DFT results

Ag2ZnSiTe4 in I-4, tetragonal was studied in r2SCAN meta-GGA, where its lattice constant a equals 6.333 Å, its lattice constant c equals 11.92 Å, its density equals 5.694 g/cm³ and its mean distance to the nearest neighbour equals 2.617 Å. SnPtS2TeSe in C2/m, monoclinic (+2.4% [010] uniaxial strain) was studied in r2SCAN+D3(BJ), where its lattice constant a equals 11.66 Å, its lattice constant b equals 7.735 Å, its lattice constant c equals 8.387 Å, its density equals 6.697 g/cm³, its mean distance to the nearest neighbour equals 2.506 Å and its shortest distance from S to its first shell of neighbours equals 2.397 Å. TaVGa in Imma, orthorhombic ((100) biaxial strain, ε = -0.5%) was studied in r2SCAN meta-GGA, where its lattice constant a equals 4.967 Å, its lattice constant b equals 5.024 Å, its lattice constant c equals 7.218 Å, its density equals 11.12 g/cm³, its mean distance to the nearest neighbour equals 2.640 Å and its shortest distance from V to its first shell of neighbours equals 2.483 Å. Ni5Pb in R32 was studied in GGA-PBEsol, where its lattice constant a equals 4.471 Å, its lattice constant c equals 12.72 Å, its density equals 11.32 g/cm³ and its mean distance to the nearest neighbour equals 2.521 Å. CsHg2InSe4 in I222, orthorhombic was studied in r2SCAN meta-GGA, where its lattice constant a equals 6.902 Å, its lattice constant b equals 8.570 Å, its lattice constant c equals 9.400 Å, its density equals 5.763 g/cm³ and its mean distance to the nearest neighbour equals 2.649 Å. Pd2CuSn4 in R-3m, rhombohedral (at a pressure of 2 GPa) was studied in r2SCAN meta-GGA, where its lattice constant a equals 4.272 Å, its lattice constant c equals 27.06 Å, its density equals 8.751 g/cm³, its mean distance to the nearest neighbour equals 2.655 Å, its shortest distance from Sn to its first shell of neighbours equals 2.671 Å and its longest distance from Sn to its first shell of neighbours equals 3.422 Å. Within r2SCAN meta-GGA, CaMg3 in Fm-3m, cubic is found to have a lattice constant a of 7.453 Å, a density of 1.812 g/cm³ and a mean distance to the nearest neighbour of 3.227 Å. InGa2AlP4 in P-4m2, tetragonal was studied in r2SCAN meta-GGA, where its lattice constant a equals 3.930 Å, its lattice constant c equals 11.18 Å, its density equals 3.896 g/cm³, its mean distance to the nearest neighbour equals 2.392 Å, its shortest distance from P to its first shell of neighbours equals 2.372 Å and its longest distance from P to its first shell of neighbours equals 2.519 Å. zirconium(IV) molybdate (ZrMo2O8) in C2/c, monoclinic (+2% [100] uniaxial strain) was studied in r2SCAN meta-GGA, where its lattice constant a equals 11.71 Å, its lattice constant b equals 7.806 Å, its lattice constant c equals 7.487 Å, its density equals 4.749 g/cm³, its mean distance to the nearest neighbour equals 1.828 Å and its shortest distance from Mo to its first shell of neighbours equals 1.683 Å. Experimentally, ZrMo2O8 (C2/c) has a = 11.433, b = 7.935, c = 7.46 Å (single crystal, single-crystal diffraction, on the paper's own axes). Experimentally, unstrained ZrMo2O8 (monoclinic, C2/c) has a density of 4.771 g/cm³ (powder, X-ray density, X-ray diffraction). NaLiSrBr4 in Cm, monoclinic (at a pressure of 3 GPa) was studied in HSE06 hybrid DFT, where its lattice constant a equals 14.56 Å, its lattice constant b equals 4.282 Å, its lattice constant c equals 6.589 Å, its density equals 3.793 g/cm³, its mean distance to the nearest neighbour equals 2.692 Å and its shortest distance from Na to its first shell of neighbours equals 2.727 Å. Within r2SCAN meta-GGA, NiPtAl2 in P4/mmm, tetragonal (-0.8% [001] uniaxial strain) is found to have a lattice constant a of 4.071 Å, a lattice constant c of 3.181 Å, a density of 9.693 g/cm³, a mean distance to the nearest neighbour of 2.583 Å, a shortest distance from Pt to its first shell of neighbours of 2.583 Å and a longest distance from Pt to its first shell of neighbours of 3.181 Å. Within r2SCAN meta-GGA, Ag2Zn5Al in I4/mmm is found to have a lattice constant a of 5.544 Å, a lattice constant c of 7.862 Å, a density of 7.827 g/cm³ and a mean distance to the nearest neighbour of 2.772 Å.